Calculated properties

Crystal  Space group  Case  Theory  Result  observed
Mg8Pt4Pd2ZnAu  No. 10  -  HSE06  formation energy -0.8 eV/atom  -
NiWO4  No. 13  90° spin-spiral state  HSE06  calculated band gap 3.7 eV  NiWO4 (P2/c): optical gap 3.0 eV (from a Tauc plot that assumes an indirect gap, at room temperature, by optical absorption, on a platelet of compacted powder)